DFT results

LAK gives HfTiSi2 (P21/m) a near-Fermi-level density of states (DOS, window half-width ≈ 0.4 eV) of 0.314 states/eV per atom.

DFT (LDA) predicts that trigonal MoHfCN (P3m1) (1:1 superlattice) has a near-Fermi-level density of states (DOS, window half-width ≈ 0.4 eV) of 0.672 states/eV per atom.

DFT (LDA) predicts that A15 GaNb3 has a near-Fermi-level density of states (DOS, window half-width ≈ 0.4 eV) of 1.315 states/eV per atom.

DFT-PBEsol predicts that hexagonal Nb2TaHfC4 (P-6m2) (2:2 superlattice) has a near-Fermi-level density of states (DOS, window half-width ≈ 0.4 eV) of 0.341 states/eV per atom.

DFT-PBE gives rhombohedral RuMnO3 (R3c) a near-Fermi-level density of states (DOS, window half-width ≈ 0.4 eV) of 0.478 states/eV per atom, a spin polarization around the Fermi energy of 70.22 % and a maximum local spin moment of 3.005 μB.

LAK predicts that rock-salt TiN has a near-Fermi-level density of states (DOS, window half-width ≈ 0.4 eV) of 0.424 states/eV per atom.

TPSS predicts that trigonal AlGaSiO (P3m1) has a near-Fermi-level density of states (DOS, window half-width ≈ 0.4 eV) of 0.352 states/eV per atom.

DFT-PBEsol gives tetragonal IrAlMo6 (P-4m2) (2:2 superlattice) a near-Fermi-level density of states (DOS, window half-width ≈ 0.4 eV) of 0.818 states/eV per atom.

DFT-PBE predicts that orthorhombic Fe4AlZr (Pmma) (2:2 superlattice) has a near-Fermi-level density of states (DOS, window half-width ≈ 0.4 eV) of 0.752 states/eV per atom, a spin polarization around the Fermi energy of -4.67 % and a maximum local spin moment of 1.907 μB.

DFT (LDA) predicts that rhombohedral ordered NbMo1.5W1.5 (R-3m) (2:2 superlattice) has a near-Fermi-level density of states (DOS, window half-width ≈ 0.4 eV) of 0.464 states/eV per atom.

DFT-PBEsol gives orthorhombic PbSnCSi (Pmm2) (1:1 superlattice) a near-Fermi-level density of states (DOS, window half-width ≈ 0.4 eV) of 0.247 states/eV per atom.

RPBE predicts that hcp Ir has a near-Fermi-level density of states (DOS, window half-width ≈ 0.4 eV) of 1.264 states/eV per atom.

DFT-r2SCAN predicts that tetragonal ordered W0.75Mo0.25 (P42/mmc) has a near-Fermi-level density of states (DOS, window half-width ≈ 0.4 eV) of 0.471 states/eV per atom.

DFT-r2SCAN predicts that 4H-Ag (P63/mmc) has a near-Fermi-level density of states (DOS, window half-width ≈ 0.4 eV) of 0.261 states/eV per atom.

DFT-PBE gives Ni2GeSi (Pmn21) a near-Fermi-level density of states (DOS, window half-width ≈ 0.4 eV) of 0.316 states/eV per atom.

DFT-PBE predicts that PtAg2Au2 (P2/c) (2 + 2 superlattice) has a near-Fermi-level density of states (DOS, window half-width ≈ 0.4 eV) of 0.377 states/eV per atom.

DFT-PBEsol gives VCrMo2N4 (P-3m1) (2 + 2 superlattice) (remark: doubtful) a near-Fermi-level density of states (DOS, window half-width ≈ 0.4 eV) of 0.553 states/eV per atom.

optB88-vdW predicts that monoclinic CaSrN (P2/c) (2:2 superlattice) has a near-Fermi-level density of states (DOS, window half-width ≈ 0.4 eV) of 0.324 states/eV per atom.

DFT-r2SCAN gives ZrIr2 (Fd-3m) a near-Fermi-level density of states (DOS, window half-width ≈ 0.4 eV) of 0.874 states/eV per atom.

DFT-PBEsol predicts that tetragonal PtCoSi2 (P4mm) (remark: doubtful) has a near-Fermi-level density of states (DOS, window half-width ≈ 0.4 eV) of 0.479 states/eV per atom.

DFT-PBE predicts that tetragonal TiNbSrBaO6 (P4/mmm) (2:2 superlattice) (remark: doubtful: the k-mesh, or the interpolation on it, may be too coarse) has a near-Fermi-level density of states (DOS, window half-width ≈ 0.4 eV) of 0.206 states/eV per atom.

WC predicts that rhombohedral Ca2N (R-3m) has a near-Fermi-level density of states (DOS, window half-width ≈ 0.4 eV) of 0.309 states/eV per atom.

PW91 predicts that trigonal PdNiCo2Fe2 (P3m1) (1:1 superlattice) has a near-Fermi-level density of states (DOS, window half-width ≈ 0.4 eV) of 1.216 states/eV per atom, a spin polarization around the Fermi energy of -54.80 % and a maximum local spin moment of 2.641 μB.

Experiment gives GdN (Fm-3m) an ordered moment of 7 μB (film, 79.4 nm, for Gd, SQUID saturation magnetisation). WC gives cubic GdN (Fm-3m) a near-Fermi-level density of states (DOS, window half-width ≈ 0.4 eV) of 0.078 states/eV per atom, a spin polarization around the Fermi energy of 62.01 % and a maximum local spin moment of 6.939 μB.